Calculated properties

| compound | symmetry | case | method | result | experiment |
|---|---|---|---|---|---|
| V5Sn | Cmmm | - | DFT (r2SCAN) | Fermi-level density of states 0.92 per eV per atom | - |
| Zr2Cu | I4/mcm | - | DFT (r2SCAN) | E_form -0.1 eV atom⁻¹ | Zr2Cu (I4/mmm): formation enthalpy = -33 kJ/mol (by calorimetry) |
| Ba2PuAmO6 | Fm-3m | - | DFT (r2SCAN) | conduction-band density-of-states effective mass 12 m₀; effective density of states for electrons at T = 300 K 1e+21 per cm³; splitting between the lowest CB and the next like-spin CB 0.00 eV; mh* (DOS) 36 m₀; effective DOS Nv (T = 300 K) 5.4e+21 per cm³; valence-band separation Ev1 − Ev2 within the VBM spin channel 0.24 eV | - |
| Ni2RhZn4 | I4/mmm | - | DFT (r2SCAN) | reflectivity at 450 nm 47 %; reflectivity at 550 nm 62 %; reflectivity at 633 nm 65 %; reflectivity at 650 nm 65 % | - |
| Ba4Mn3CmO12 | C2/m | - | r2SCAN+U | mean atomic volume 14 Å^3/atom | - |
| La6RuIr | R-3 | Ru-99 Mossbauer data | DFT (r2SCAN) | Ru Mössbauer isomer shift with respect to ruthenium metal 0.46 mm/s; eQV_zz(Ru) 0.02 mm/s; Ru-site Vzz 0.27 ×10²¹ V/m²; (Vxx − Vyy)/Vzz at the Ru site 0.00 | - |
| SrGa4Se7 | Pmn2_1 | - | r2SCAN+rVV10 | electron effective mass along the a axis 0.19 m₀; electron effective mass me* along the c direction 0.93 m₀; electron effective mass along b 2.0 m₀ | - |
| ScPd2Ge | Cmcm | - | DFT (r2SCAN) | plasma frequency 3.76 eV; Fermi velocity vF (rms) 4.69 ×10⁵ m/s; product of electrical resistivity ρ and carrier mean free path λ 18.3 ×10⁻¹⁶ Ω m²; minimum plasma frequency 2.61 eV; maximum Drude plasma frequency 5.15 eV; electrical resistivity times electron mean free path (ρ·λ) for transport along the best axis 10.7 ×10⁻¹⁶ Ω m² | - |
| TaCuSi | Pnma | - | DFT (r2SCAN) | electron occupation of the 5d subshell per tantalum atom 4.3; DOS-weighted average of E − EF over occupied Ta 5d states -2.99 eV; electron occupation of the 3d subshell per copper atom 9.6; DOS-weighted average of E − EF over occupied Cu 3d states -4.46 eV; electron occupation of the 3p subshell per silicon atom 3.2; DOS-weighted average of E − EF over occupied Si 3p states -4.55 eV | - |
| CsKPdBr4 | Pmmm | - | r2SCAN + SOC | energy separation between the VBM and the split-off band 0.29 eV; VB spin splitting 0.00 meV; valence-band spin-splitting constant 0.00 eV Å; magnitude of the conduction-band spin splitting 0.00 meV; k-linear conduction-band spin-splitting coefficient 0.00 eV Å | - |
| Bi2InO6 | P321 | - | DFT (r2SCAN) | reflectivity at 450 nm 19 %; reflectivity at 550 nm 15 %; reflectivity at 633 nm 23 %; reflectivity at 650 nm 24 % | - |
| MnNi12Ge3 | P4/mmm | - | DFT (r2SCAN) | average Bader charge of Mn 0.70 e; average Bader charge of Ni -0.11 e; average Bader charge of Ge 0.20 e | - |